Computed values

When a hcp In(0001) slab (7.9 Å slab) is calculated with PBEsol, the surface energy γ is 0.41 J/m^2. Experimentally, In (phase not stated) has a mean surface energy of 0.674 J/m² (high temperature, printed temperature unit doubtful).
When the (110) surface of MgO in Fm-3m (9.0 Å film) is calculated with LDA, the IP is 4.61 eV. Experimentally, MgO (Fm-3m) has an ionisation energy of 6.7 eV (MIES).
We ran rVV10 on fluorite-type CoSi2 (remark: doubtful: it includes the strain energy of another functional's geometry) and found that its ΔE_f is -0.34 eV per atom. Experimentally, it has a formation enthalpy of -98.7 kJ/mol (powder, 298 K, Knudsen effusion mass spectrometry).
We ran PBE on silicon at a substitutional site (Si_Ge) in Ge in Ia-3, cubic (1 out of 32) and found that its ΔE_sub is 0.26 eV.
When a Pb2Pd(101) slab in I4/mcm, tetragonal (11.3 Å slab) is calculated with PBE (remark: doubtful), the N(E) within ~0.2 eV of E_F is 0.420 states/eV per atom.
When ordered Ge0.2Si0.8 in C2/m, monoclinic is calculated with PBE, the cell volume per atom is 21.1 Å³ per atom.
When a NiFeB2(010) slab in Amm2, orthorhombic (7.3 Å slab) is calculated with PBE, the workfunction is 4.68 eV.
We ran PET-OMat-S (machine-learned potential) on gallium-site mercury (Hg_Ga) in GaCuSSe in I212121, orthorhombic (1 out of 8) and found that its ΔE_sub is 1.37 eV.
We ran PBE+D3(BJ) on a sheet of SbVC2 in R3m (4 layers) and found that its avg. NN distance r_NN is 1.999 angstrom, its z_max − z_min of the atomic positions is 24.13 angstrom and its average layer spacing d_avg is 6.902 angstrom.
When Y2O3 in R-3c, rhombohedral is calculated with SevenNet-l3i5 (machine-learned potential), the cell volume per atom is 15.0 Å³ per atom. Experimentally, Y2O3 (Ia-3) has a volume of 14.91 Å³/atom (diffraction).
We ran PBEsol on a GaTlTe2(101) slab in I4/mcm, tetragonal (5.3 Å slab) and found that its IP is 4.87 eV.
We ran SCAN on AgCd in P4/mmm, tetragonal and found that its N(E) within ~0.4 eV of E_F is 0.250 states/eV per atom.
We ran BLYP on a neutral sulfur-on-carbon antisite (S_C) in B2CS in R3m, rhombohedral (28 atoms per supercell, pure elements as reference) (remark: doubtful: it includes the strain energy of another functional's geometry) and found that its E_f is 3.10 eV.
When fluorite CdF2 in Fm-3m, cubic is calculated with r2SCAN, the average electron effective mass is 0.41 m_e. In experiments on CdF2 (Fm-3m), the electron mass is 0.4 m_e.
We ran LDA on tellurium-site antimony (Sb_Te) (4-fold site) in a sheet of LaTe3 (1 out of 24) and found that its N(E) within ~0.4 eV of E_F is 0.657 states/eV per atom.
We ran PBE on the (11-20) surface of MgHg2S2Se in P3m1 (8.4 Å film) and found that its IP is 5.75 eV.
When a neutral oxygen vacancy (V_O) (next to 1 Si) in ordered Sn0.75Si0.25O2 in Immm, orthorhombic (36 atoms per supercell, pure elements as reference) is calculated with WC (remark: doubtful: it includes the strain energy of another functional's geometry), the E_f is 3.56 eV.
When Li substituting for Cu in MgCuAl2 in Cmcm (25% Li) is calculated with PBEsol, the N(E) within ~0.4 eV of E_F is 0.281 states/eV per atom.
We ran r2SCAN on a (100) film of HfO2 (about 8 Å thick, with S for the outermost O) and found that its IP is 6.90 eV.
We ran PBE+D3 on zinc-site indium (In_Zn) in Sn2ZnCdO6 in R3, rhombohedral (1 out of 4) (remark: doubtful: it includes the strain energy of another functional's geometry) and found that its ΔE_sub is -0.10 eV.
We ran PBE on a SiC(10-10) slab in P63/mmc, hexagonal (12.5 Å slab) and found that its avg. NN distance r_NN is 2.012 angstrom, its slab thickness d between the centres of the outermost atoms is 11.40 angstrom and its separation of the closest pair of atoms is 1.971 angstrom.
When a (10-10) slab of In2Sr (thickness ≈ 9 Å, Bi substituted for the outermost In) is calculated with PBEsol, the avg. NN distance r_NN is 3.119 angstrom, the z_max − z_min of the atomic positions is 7.242 angstrom and the nearest-neighbor distance between a substituted site and the rest of the film is 2.977 angstrom.
When ordered PbTe0.25Se0.75 in Pm-3m, cubic is calculated with GFN1-xTB (tight binding), the cell volume per atom is 27.2 Å³ per atom.
When a TiClF(11-20) slab in P63/mmc, hexagonal (6.1 Å slab) is calculated with LDA, the N(E) within ~0.2 eV of E_F is 0.858 states/eV per atom, the spin polarization around the Fermi energy is 17.77 % and the max. atomic spin moment m_s is 0.499 Bohr magnetons.